First-principles data

According to r²SCAN+U, TlMoF<sub>4</sub> (C2/c) has a formation energy of -2.5 eV/atom.
According to r²SCAN, ScCm<sub>3</sub>O<sub>6</sub> (P2<sub>1</sub>/c) has a formation energy of -3.5 eV/atom.
According to r²SCAN+rVV10, InSeI (indium selenoiodide) (P6<sub>3</sub>mc) has a formation energy of -0.6 eV/atom.
Experimentally, BaMoO4 (I41/a) has a formation enthalpy of -1550 kJ/mol, or -2.67 eV/atom (scheelite, tetragonal, powder, 298.15 K, solution calorimetry). At the r²SCAN level, scheelite-type barium molybdate shows a formation energy of -2.8 eV/atom.
At the r²SCAN level, Ca<sub>3</sub>AlN<sub>3</sub> (Cmcm) (no spin) shows a formation energy of -1.1 eV/atom.
At the r²SCAN+rVV10 level, Cs<sub>4</sub>Au<sub>2</sub>(CN)Cl (R3m) shows a formation energy of -0.8 eV/atom.
According to PBEsol, Ta4V2N3 (C2/m) has a formation energy of -1.0 eV/atom.
According to r²SCAN, CeCoAl (C2/m) has a formation energy of -0.5 eV/atom.